Calculated properties

Calculations on cubic strontium zirconate (space group Pm$\bar{3}$m) with MACE-MPA-0 (machine-learned potential) yield an average volume per atom of 15 Å^3/atom. Experimentally, SrZrO3 (Pnma) has a volume of 13.79 Å³/atom (diffraction).
Calculations on an ultrathin sheet of Mo$_{2}$S$_{3}$Se (+0.5% biaxial strain in its plane) with SCAN yield an electron band mass of 0.44 m_0.
With PBE, we obtain for Na2O (space group Fm-3m) (+2.4% uniaxial strain along [111]) an average volume per atom of 15 Å^3/atom. In experiments on unstrained Na2O (Fm-3m), the volume is 14.25 Å³/atom (diffraction).
With HSEsol, we obtain for ZnPtF$_{6}$ (space group R$\bar{3}$) (on the lattice of NiPtF6) a theoretical lowest direct band-gap energy E$_{dir}$ of 4.181 eV.
With PBE, we obtain for Mn$_{2}$Co$_{3}$Pd$_{3}$ (space group P$\bar{4}$m2) (on the lattice of Mn2Co3Ni3) a DOS near E$_{F}$ (about ±0.2 eV) of 1.187 states/eV per atom, a spin polarization ratio near the Fermi energy of 26.79 % and a largest single-site spin moment (m$_{max}$) of 3.132 Bohr magnetons.
Calculations on AuCo$_{3}$In$_{4}$ (space group P3m1) with PBEsol yield a net magnetic moment μ of 0.5 μB per atom.
Calculations on Hf$_{2}$Sn$_{2}$S$_{7}$Se (space group Cm) with mBJ yield a directional harmonic mean hole mass ⟨1/m$_{h}$*⟩⁻¹ of 0.918 m_0.
Calculations on Al3PAsSb (space group Imm2) with GW (G₀W₀@PBE) yield a theoretical lowest direct band-gap energy E$_{dir}$ of 1.926 eV.